Calculated properties

hexagonal WC (P-6m2), +3% biaxial strain in the (0001) plane
functional: DFT-PBEsol
basal-plane resistivity scaling figure of merit (ρ_0λ): 20.00 10⁻¹⁶ Ω m²
c-axis resistivity–mean free path product: 33.47 10⁻¹⁶ Ω m²
strain-induced change in total energy: 49.14 meV per atom
mean biaxial stress (tension positive): 23.83 GPa

CsCl-type TiRu, (001)-plane biaxial strain: +1%
functional: DFT-PBEsol
V/N: 14.3 Å3/atom
expt.: unstrained TiRu (Pm-3m): volume = 14.47 Å³/atom (diffraction)

ordered K0.5Li0.5F (P4/mmm)
functional: DFT-PBEsol
V/N: 14.8 Å3/atom

half-Heusler ScNiSb
functional: DFT-PBEsol
compression modulus: 115 GPa